r²SCAN gives gallium (I-43d) a volume of 17.8 Å³/atom. When Ga (Cmcm) is measured, the volume is 18.68 Å³/atom (257 K, diffraction).
LDA predicts that zinc-blende ZnO (shear strain of +3.6% between the [001] and [110] directions) (remark: without LO-TO splitting) has a highest zone-center phonon of 406 cm-1. In experiments on ZnO (P63mc), the highest zone-centre phonon is 552 cm⁻¹ (the silent B1 mode, at 10 K, by inelastic neutron scattering, on a single crystal).
PBEsol predicts that NiCo2RuSi8 (Cmmm) (+2% isotropic strain within the (001) plane) has a volume of 13.5 Å³/atom.
PET-MAD-S 1.6 (machine-learned potential) predicts that Cr3C2N (P-62m) (-1.6% isotropic strain within the (0001) plane) has a volume of 7.9 Å³/atom.
PBE gives Al2Mg3N4 (C2/c) (+3% isotropic strain within the (100) plane) an electron effective mass of 0.25 m_e.
r²SCAN predicts that In2RhLi (Fm-3m) has a lowest optical phonon at the zone centre (negative if imaginary) of 137.3 cm⁻¹.
PBE predicts that Dy2Mn4Ni13Si9 (Fmmm) has a volume of 12.6 Å³/atom.
PBEsol gives NiAl2 (Fm-3m) a density of states within about 0.2 eV of the Fermi level of 0.429 states/eV per atom and a mean Fermi velocity of 8.975 10⁵ m/s.
PBE predicts that TiZrHf2O8 (Pmm2) (remark: doubtful) has a hole mass (harmonic mean over directions) of 1.242 m_e.
BLYP gives MoW2Si6 (C222) (biaxially strained by +1% in the (001) plane, cell otherwise fixed) a calculated band gap of 0.00 eV.
MACE-MPA-0 (machine-learned potential) predicts that scandium niobate (Pmn2_1) has a lowest optical phonon at the zone centre (negative if imaginary) of 77.44 cm⁻¹.
LDA gives GeGa2Te4 (I-4m2) a volume of 26.3 Å³/atom.
PET-OMAD-S (machine-learned potential) predicts that α-germanium telluride has a volume of 26.1 Å³/atom. Measurements on GeTe (Fm-3m) find a volume of 27.16 Å³/atom (diffraction).
PBEsol gives SnSi5Ge6 (C2) (-2% isotropic strain within the (010) plane) a volume of 21.7 Å³/atom.
PET-OMAD-S (machine-learned potential) predicts that AlInO3 (P6_3/mmc) (biaxially strained by +2% in the (10-10) plane, cell otherwise fixed) has a lowest optical phonon at the zone centre (negative if imaginary) of 87.53 cm⁻¹.
r²SCAN gives CuGaRbN2 (P-4m2) a density of states within about 0.2 eV of the Fermi level of 0.767 states/eV per atom.
PBEsol gives lanthanum vanadite (Pm-3m) (lattice parameters set to NdVO3 values) (remark: doubtful) a magnetic moment of 0.11 μB/atom.
WC gives GaIn2ScN4 (P3m1) (+2.4% isotropic strain within the (0001) plane) an electron effective mass of 0.13 m_e.
PBE predicts that LuAgOS (I-4m2) has a density of 7.765 g/cm³, a lattice constant a of 5.146 Å and a mean distance from the Lu site to its first shell of neighbours of 2.515 Å.
r²SCAN predicts that ScSn2 (Fd-3m) has a density of states within about 0.2 eV of the Fermi level of 1.166 states/eV per atom.
PBE predicts that ZrSiGeC (R3m) has a density of 4.487 g/cm³, a mean distance to the nearest neighbour of 2.102 Å, a lattice constant a of 3.731 Å, a lattice constant c of 18.78 Å and a mean distance from the Zr site to its 3 nearest neighbours of 2.212 Å.
RPBE gives MnSbO3 (R3m) (-3% isotropic strain within the (0001) plane) (remark: doubtful) a density of states within about 0.2 eV of the Fermi level of 0.130 states/eV per atom and a spin polarisation near the Fermi level of 99.92 %.
PBE gives Hf2CaSr2O7 (I4mm) (external pressure of 4.5 GPa) a change in volume of -2.989 %.
PW91 predicts that AlTl3 (P-6m2) (external pressure of 0.5 GPa) has a mean Fermi velocity of 8.684 10⁵ m/s.
PBE gives titanium dioxide (Pca2_1) (lattice parameters set to HfO2 values) a mean distance to the nearest neighbour of 1.875 Å and a mean distance from the Ti site to its 7 nearest neighbours of 2.158 Å.
PBEsol gives rock-salt TiN (Fm-3m) an elastic constant C44 of 171.0 GPa, a Poisson's ratio (Hill average) of 0.227, a longitudinal speed of sound in a polycrystal of 10.15 km/s, a transverse speed of sound in a polycrystal of 6.033 km/s and an elastic Debye temperature of 945.6 K. When it is measured, the C44 is 163 GPa (cubic), the Poisson's ratio is 0.25, the longitudinal speed of sound is 9.4 km/s (Brillouin scattering), the transverse speed of sound is 5.72 km/s (Brillouin scattering) and the Debye temperature is 636 K (B1, calorimetric, computed per mole of metal atoms only, low-temperature specific heat).
PBE gives Mn2CaAs2 (P-3m1) (+2% isotropic strain within the (0001) plane) a largest spin moment on one atom of 3.720 μB, an energy relative to the unstrained cell of 5.292 meV/atom and a mean in-plane stress, positive in tension of 2.162 GPa.
PBEsol0 predicts that MnSrSb2 (I-4m2) (external pressure of 8 GPa) has a magnetic moment of 0.00 μB/atom.
EAM (force field) predicts that Co2PtCuAl2 (P-4m2) (remark: doubtful: it relaxed to a cell whose proportions differ from the given one's by over 8%) has an elastic constant C44 of 60.96 GPa, a Poisson's ratio (Hill average) of 0.339, a longitudinal speed of sound in a polycrystal of 4.532 km/s, a transverse speed of sound in a polycrystal of 2.235 km/s and an elastic Debye temperature of 299.4 K.
PET-OMAD-S (machine-learned potential) gives PbHfSi4N8 (Pm) (remark: without LO-TO splitting) a highest zone-center phonon of 1014 cm-1.
PBE gives NiCuZn2 (Pmmm) (remark: without LO-TO splitting) a highest zone-center phonon of 229 cm-1.
PBE predicts that Li2TaSbO6 (R-3) has an elastic Debye temperature of 601.7 K.